DFT results

Al2NP (P3m1)
functional: PBEsol
unit-cell parameter a: 3.460 Å
lattice constant c: 5.764 Å

Pb2SeTe (P-1), neutral Se-on-Te antisite, 32-atom cell
functional: PBEsol
theoretical width of the largest electronic gap close to E_F: 0.396 eV
theoretical electronic gap between occupied and empty levels: 0.396 eV
observed: undoped PbSe0.5Te0.5 (alloy, Fm-3m): band gap 0.3 eV (300 K, optical gap)

Re3MoS4Te4 (R3m), P substituting for S (next to 3 Re), on 1 of 8 sublattice sites
functional: r2SCAN
remark: doubtful
density of states within about 0.4 eV of the Fermi energy: 0.339 states/eV per atom

WMoNbZr3N6 (Cm)
functional: optB88-vdW
density of states within about 0.4 eV of the Fermi energy: 0.363 states/eV per atom
mixing energy relative to Zr3NbMo2N6 and Zr3NbW2N6 in the Cm structure: 9.719 meV atom⁻¹